Computed values

Ba₃BPO₇ (P6₃mc) was studied in SevenNet-0 (machine-learned potential), where its average volume per atom equals 17 Å^3/atom.
cinnabar mercury telluride was studied in PBE+D3, where its average volume per atom equals 31 Å^3/atom. Experiment gives HgTe (F-43m) a volume of 33.85 Å³/atom (diffraction).
NaFeAs (P4/nmm) (+2% uniaxial strain along [001]) was studied in WC (remark: doubtful), where its average volume per atom equals 17 Å^3/atom.
Al₁₀CoW (R3̄) was studied in DFT-PBEsol, where its average volume per atom equals 15 Å^3/atom.